Calculated properties

r2SCAN predicts that Na4Eu(CN2)3 (#229) has a volume of 14.3 Å³ per atom. HSEsol gives Nd3AlS6 (Cmc21) a volume of 24.1 Å³ per atom. r2SCAN predicts that Ca2YCu3O6 (#12) has a volume of 11.7 Å³ per atom. r2SCAN gives Pa2BeB10 (#123) a volume of 9.5 Å³ per atom. r2SCAN predicts that NaAsP2S6 (#1) has a volume of 24.1 Å³ per atom. r2SCAN+rVV10 predicts that ZnTaWN3 (#160) has a volume of 10.5 Å³ per atom. r2SCAN+U gives bixbyite-type Ti2O3 a volume of 11.1 Å³ per atom. As measured, Ti2O3 (R-3c) has a volume of 10.44 Å³/atom (diffraction). r2SCAN+U gives MgMnF4 (#14) a volume of 12.0 Å³ per atom.